First-principles data

compound; symmetry; case; functional; remark; result; experiment
ordered Ge0.25Si0.75; P-4m2; -; PBEsol; -; elastic Debye temperature θD 521.0 K; -
zinc-blende BP; F-43m; -; SevenNet-l3i5 (machine-learned potential); -; enthalpy of formation -0.42 eV/atom; formation enthalpy = -115.5 kJ/mol, or -0.5984 eV/atom (298 K, fluorine combustion calorimetry)
GaSb; -; (001)-plane biaxial strain: +2%, cell clamped out of plane; PBEsol; without LO-TO splitting; top zone-centre optical mode 210 cm⁻¹; unstrained GaSb (zinc blende, F-43m): highest zone-centre phonon = 225.6 cm⁻¹ (Raman scattering)
Au; -; external pressure of 6 GPa; PBE; -; "DOS within ~0.2 eV of EF 0.284 states/eV per atom; average band velocity magnitude at EF 13.43 10⁵ m/s; G_Hill 24.53 GPa; Hill-averaged Young's modulus 70.30 GPa; elastic constant C11 192.7 GPa; elastic constant C12 166.0 GPa"; "Au (Fm-3m) at ambient pressure: shear modulus = 27.5 GPa, C11 = 186 GPa (single crystal, 298 K, adiabatic), C12 = 157 GPa (single crystal, 298 K, adiabatic); Au (fcc, Fm-3m) at ambient pressure: Young's modulus = 78 GPa"